formula  symmetry  system  functional  remark  result  experiment
ordered MgSn₀.₅Si₀.₅N₂  I-42m  -  DFT-r2SCAN  -  mean sound velocity (Debye average) 4.91 km/s; maximum sound velocity over all directions 8.85 km/s; minimum acoustic velocity v_min over all propagation directions 2.95 km/s; longitudinal acoustic impedance of the polycrystalline aggregate 34.8 MRayl; Cahill–Watson–Pohl κ_L,min at room temperature 1.36 W m-1 K-1  -
C₃HfZr₂  P-3m1  -  DFT-r2SCAN  -  mass per unit volume 8.54 g/cm3; energy above the convex hull of competing phases 3 meV/atom; electronic density of states at the Fermi level N(E_F) 0.13 per eV per atom  -
MnO₄V  Cmcm  temperature: 300  Boltzmann equation in r²SCAN+U  -  mean relative phonon linewidth at room temperature (BTE, r2SCAN+U) 2.59 %; proportion of κ_lat due to intermode phonon tunnelling at room temperature (Boltzmann transport, r²SCAN+U) 5.97 %  -
CsAgThS3  Cmcm  -  r²SCAN+rVV10  -  net magnetization 0.00 Bohr magnetons per atom  -
Cr2GeTeO8  Cmmm  -  Boltzmann equation in r²SCAN+U  without scattering by spins  ratio of κ_ph along the most conductive direction to that along the least conductive (300 K, Boltzmann equation, r²SCAN+U) 1.79; lattice thermal conductivity along the least conductive direction at room temperature (BTE, r2SCAN+U) 27.90 W m-1 K-1; average κ_lat (r2SCAN+U, 300 K) 38.9 W m-1 K-1  -
SSe₃Sn₃  P2₁/m  -  r²SCAN+rVV10  -  mass per unit volume 5.66 g/cm3; energy above the convex hull of competing phases 34 meV/atom; cohesive energy 3.53 eV atom⁻¹; electronic density of states at the Fermi level N(E_F) 0.02 per eV per atom  -
Ba3Nb4O12  Im-3m  -  DFT-r2SCAN  -  width of the transparency window above the lowest plasmon 2.18 eV; width of the photon-energy interval showing hyperbolic behaviour 0.00 eV; CIELAB chroma 23; CIE 1976 lightness (L*) 22; a* -5; CIELAB b* -23  -
Al₂COTi₄  P-3m1  -  Boltzmann equation in r²SCAN  -  relative coherence contribution to the lattice thermal conductivity at room temperature (BTE, r2SCAN) 0.62 %; ⟨Γ/ω⟩ (phonon BTE, r2SCAN, 300 K) 0.54 %  -
HfNaO₆SrTa  Pc  -  DFT-HSE06  -  calculated E_gap 4.91 eV  -
Cu₂ZnSnS₄ (copper zinc tin sulphide)  I-4  -  r²SCAN+rVV10  -  shear modulus 32 GPa; tensile modulus 84 GPa  -
ordered LiIn₀.₅Al₀.₅Te₂  I-4  -  DFT-r2SCAN  -  volume per atom 31.7 Å^3/atom  -
β-NaFeO2-type cadmium germanium nitride  -  -  r²SCAN+rVV10  -  formation energy -0.17 eV atom⁻¹  -
OTi₃  P-31c  -  DFT-r2SCAN  -  compression modulus 166 GPa  -
MnPtSb₆  C2/m  -  DFT-r2SCAN  -  maximum local magnetic moment 3.41 μB; spontaneous magnetization 0.00 T; magnitude of the spin polarization at the Fermi level 0.00 %; energy of the lowest non-ferromagnetic order relative to the ferromagnetic state -121 meV per magnetic atom  -
Cu₂ScTe₄Y  P2/m  -  DFT-HSE06  -  κ_ph(300 K) along a from HSE06 Boltzmann transport calculations 1.23 W m-1 K-1; phononic thermal conductivity κ_ph parallel to the crystallographic b axis at room temperature from the BTE at the HSE06 level 2.23 W m-1 K-1; lattice thermal conductivity along the c axis at room temperature (BTE, HSE06) 1.49 W m-1 K-1; HSE06 BTE mean free path Λ_50 at 50% thermal conductivity accumulation at room temperature 30.5 nm; mean phonon thermal conductivity κ_ph at room temperature for isotopically pure material (Boltzmann transport, HSE06) 1.66 W m-1 K-1; four-phonon scattering fraction for heat-carrying phonons at room temperature (BTE, HSE06) 17.0 %  -
Er₂GaTe  Cmcm  -  DFT-r2SCAN  -  shear modulus 44 GPa; tensile modulus 110 GPa  -
InNb₅  Cmmm  -  DFT-r2SCAN  -  formation energy -0.05 eV atom⁻¹  -
BeLa₂O₅Sr  Pna2₁  -  DFT-HSE06  -  net magnetization 0.00 Bohr magnetons per atom  -
BiIn₂Te₃  Immm  -  r²SCAN+rVV10  -  formation energy -0.31 eV atom⁻¹  -
Mg6Se5S  P31m  -  DFT-r2SCAN  -  shear modulus 18 GPa; tensile modulus 48 GPa  -
Ag₄GeO₄ (silver orthogermanate)  P4₂/n  -  DFT-HSE06  -  calculated E_gap 1.50 eV  -
chalcopyrite MgSiP2  I-42d  -  r²SCAN+rVV10  -  lattice thermal conductivity along the a axis at room temperature from the Boltzmann transport equation with r2SCAN 25.84 W m-1 K-1; lattice thermal conductivity along the b axis at room temperature (BTE, r2SCAN) 25.84 W m-1 K-1; κ_L,c(300 K) from DFT (r2SCAN) + phonon BTE 24.73 W m-1 K-1; thermal-conductivity-weighted median phonon mean free path at room temperature from r2SCAN BTE calculations 185.0 nm; directionally averaged lattice thermal conductivity κ_l at room temperature for a monoisotopic composition (Peierls–Boltzmann equation, r2SCAN) 26.05 W m-1 K-1; four-phonon scattering rate of heat-carrying phonons normalized to their total rate at room temperature (Boltzmann equation, r2SCAN functional) 7.1 %  -
OPdY₃  Pnma  temperature: 300  DFT-HSE06  -  four-phonon scattering fraction for heat-carrying phonons at room temperature (BTE, HSE06) 7.0 %; HSE06 BTE mean free path Λ_50 at 50% thermal conductivity accumulation at room temperature 18.9 nm  -
GeLi₂O₄Pb  I-42m  -  Boltzmann equation in the hybrid HSE06  -  HSE06 mean relative line width of the phonon modes at room temperature from the Peierls-Boltzmann equation 8.09 %  -
GeInTe₃  R-3  temperature: 300  r²SCAN+rVV10  -  highest principal lattice thermal conductivity (LTC) at room temperature from an r2SCAN phonon BTE calculation 2.28 W m-1 K-1; four-phonon scattering rate of heat-carrying phonons normalized to their total rate at room temperature (Boltzmann equation, r2SCAN functional) 6.1 %; thermal-conductivity-weighted median phonon mean free path at room temperature from r2SCAN BTE calculations 36.2 nm; lattice thermal conductivity along the a axis at room temperature from the Boltzmann transport equation with r2SCAN 2.28 W m-1 K-1; lattice thermal conductivity along the b axis at room temperature (BTE, r2SCAN) 2.28 W m-1 K-1; κ_L,c(300 K) from DFT (r2SCAN) + phonon BTE 0.71 W m-1 K-1  thermal conductivity 0.78 W/(m K) (polycrystal, 295 K, laser flash with Dulong-Petit heat capacity), thermal conductivity 1.083 W/(m K) (polycrystal, 300 K, less the electrons' part, total conductivity less the Wiedemann-Franz electronic part)
Hf₃O₈Sn  P-1  -  DFT-HSE06  -  calculated E_gap 5.30 eV  -
calcite-type gallium orthoborate  R-3c  carriers: electrons  full matrix elements in PBEsol, on HSE06's bands  -  electron mobility calculated with full electron–phonon matrix elements 62 cm² V⁻¹ s⁻¹  -
Sc3MoO6  R-3  -  Boltzmann equation in r²SCAN  without scattering by spins  max/min LTC anisotropy at room temperature (DFT-r2SCAN + BTE) 1.02; minimum principal component of κ_ph(300 K) from the BTE at the r²SCAN level 11.13 W m-1 K-1; directionally averaged lattice contribution to the thermal conductivity at room temperature (DFT, r2SCAN) 11.22 W m-1 K-1  -
Nb₄O₁₀Sr  P1  -  DFT-HSE06  -  calculated minimum direct energy gap 0.97 eV  -
O₃Sn₂Sr  P2₁/c  -  r²SCAN+rVV10  -  formation energy -2.03 eV atom⁻¹  -
Bi2Sn2Te5  P-3m1  -  r²SCAN+rVV10  -  net magnetization 0.00 Bohr magnetons per atom  -
ordered AlAs₀.₈₇₅P₀.₁₂₅  F-43m  -  r²SCAN+rVV10  -  compression modulus 79 GPa  -